First-principles data

crystal; symmetry; case; theory; result; lab value
CsMgScSe3(010); Cmcm; -; r2SCAN+rVV10; "semilocal ionisation potential IP = E_vac − E_V 3.24 eV; electron affinity χ from a semilocal functional 1.14 eV"; -
ZrGeO4; I4_1/amd; -; HSE06; computed E_g 6.31 eV; -
HgBeF4; Cmcm; -; HSE06; computed E_g 4.36 eV; -
Nb5WOs2(110); P-4m2; -; r2SCAN; E_vac − E_F 4.00 eV; -
SbSeCl; P-3; non-spin-polarized; r2SCAN+D4; mass density 4.53 g/cc; -
Y3NiSi3; C2/m; -; r2SCAN; "mass density 4.79 g/cc; decomposition energy ΔE_d (compound minus competing phases) -23 meV per atom; energy of cohesion 5.33 eV/atom; D(E_F) 0.40 per eV per atom"; -
CoCu12; Im-3; -; PBEsol; "maximum on-site magnetic moment 1.06 μB; J_s 0.00 T; absolute DOS spin polarization at E_F 0.00 %; energy change from FM to the most stable non-FM ordering -29 meV per magnetic atom"; -
Na3Ba2Th3F18; Cm; -; r2SCAN+rVV10; magnetic moment per atom 0.00 Bohr magnetons per atom; -
Ti4Os5Ge; C2/m; -; r2SCAN; formation energy -0.67 eV/atom; -
Nb11Pd; P4/mmm; -; r2SCAN; bulk modulus B_0 180 GPa; -
KLiNb2O4; P-3m1; -; r2SCAN; formation energy -2.46 eV/atom; -
CsLi2Ba4As3; P-3m1; (0001) surface; r2SCAN+rVV10; E_surf 0.18 J/m2; -
ThAuH(100); Cmcm; -; r2SCAN; E_vac − E_F 3.10 eV; -
MoZn; Amm2; -; a learned potential, on slabs that it relaxed and DFT didn't; "Wulff-averaged surface energy from slabs optimized by a machine learning interatomic potential without DFT relaxation 1.77 J/m2; percentage area of the dominant form in the equilibrium habit, from slabs optimised with a machine-learned interatomic potential and not DFT 41 %; flatness of the Wulff polyhedron based on surface slabs relaxed only with a machine-learned force field 1.8; elongation of the equilibrium crystal shape from slabs relaxed with a machine-learned potential rather than DFT 1.02; Wulff particle sphericity Ψ (surface slabs relaxed by a machine-learning force field, not DFT) 0.88"; -
CuNbO3; C2/m; -; HSE06; computed smallest direct gap 2.25 eV; smallest direct gap = 2.09 eV (powder, diffuse reflectance)
Mo6N7; P63mc; -; r2SCAN; magnetic moment per atom 0.00 Bohr magnetons per atom; -
Ta4CN3; P6_3/mmc; -; PBEsol; bulk modulus B_0 352 GPa; -
Sr2Y3Pd9P7; P-6; -; r2SCAN+rVV10; volume per atom 17.4 Å3/atom; -
LaGeSe3; R-3; -; HSE06+D3; formation energy -1.19 eV/atom; -
TiTa2(301); P4_2/mnm; -; r2SCAN; E_surf 2.44 J/m2; -
Ca2Pd3O8; C2/m; interstitial He atom; r2SCAN; ΔM_tot of the cell on adding one He atom 0.00 μB; -
ZrIrZn(010); Cmcm; -; LDA; E_surf 2.02 J/m2; -
PbTi(BO3)2; R-3; -; HSEsol; volume per atom 11.1 Å3/atom; -
Ba4Zn4Ge19; R3c; P replacing Ge; the study of a defect (r2SCAN, against HSE06's band edges); energy of formation of the defect with the Fermi energy at the gap centre, in the growth limit that favours it -0.35 eV; -